Computed values

Within DFT-PBEsol, CdMgSSe (P3m1) (+1.5% biaxial strain in the (0001) plane) is found to have a theoretical lowest direct band-gap energy E_dir of 1.511 eV.
Within DFT-PBE, dhcp Co (P63/mmc) is found to have an atomic volume of 10.9 Å³/atom. Measurements on Co (Fm-3m) find a volume of 11.13 Å³/atom (291 K, diffraction).
Within rev-vdW-DF2, a sheet of MoSe2 (on the lattice of NbSe2) is found to have an electron affinity of 4.61 eV.
CrLaGe3 (P6_3/mmc, hexagonal) (-3% (0001) biaxial strain, out-of-plane dimension fixed) was studied in PW91, where its magnetic moment equals 0.26 μB/atom. Experimentally, unstrained CrLaGe3 (hexagonal, P63/mmc) has a saturation moment per atom of 0.25 μB.